DFT results

SCAN gives Nb4AsP3 (Pmm2) (+1% biaxial strain in the (001) plane) a density of states within about 0.2 eV of the Fermi level of 0.127 states/eV per atom.

DFT (PBEsol) predicts that lanthanum scandate (LaScO3) (P3m1) has an energy of formation of -3.44 eV/atom.

DFT (PBEsol) gives titania-B ((100) plane strained biaxially by -0.75%) (remark: doubtful) a hole mass (harmonic mean over directions) of 4.308 m_e. As measured, unstrained TiO2 (anatase, I41/amd) has a hole mass of 0.8 m_e.

PET-MAD-S 1.6 (machine-learned potential) gives LaPt (Cmcm) a volume of 25.1 Å³/atom.

PET-OMat-S (machine-learned potential) predicts that ordered CdS0.75Se0.25 (P3m1) ((0001) plane strained biaxially by -1%) has an energy relative to the unstrained cell of 1.439 meV/atom and a mean in-plane stress, positive in tension of -0.868 GPa.

DFT (PBE) gives Ta3VS10 (Cm) an energy of formation of -0.67 eV/atom.

DFT (PBE) gives MgLiSn (F-43m) a density of states within about 0.2 eV of the Fermi level of 0.443 states/eV per atom, a mean Fermi velocity of 8.290 10⁵ m/s, a shear modulus (Hill average) of 13.19 GPa, a Young's modulus (Hill average) of 34.99 GPa, an elastic constant C11 of 48.43 GPa and an elastic constant C12 of 26.21 GPa.

DFT (PBE) gives SnSi5C3Ge3 (P3m1) a volume of 16.7 Å³/atom.

PBEsol+D3(BJ) predicts that cuprite (copper(I) oxide) has a hole mass (harmonic mean over directions) of 0.307 m_e. Experiment gives it a hole mass of 0.58 m_e (cuprite).

RPBE predicts that V2RuFe (P4/mmm) ((100) plane strained biaxially by +0.8%) has a volume of 13.4 Å³/atom.

r2SCAN meta-GGA gives Sr2ZrTiO6 (Fm-3m) (remark: doubtful: it includes the strain energy of another functional's geometry) an energy of formation of -3.54 eV/atom.

PET-OMAD-S+D3(BJ) (machine-learned potential) gives HfZrSnS6 (P3m1) ((0001) plane strained biaxially by -2%) a volume of 20.0 Å³/atom.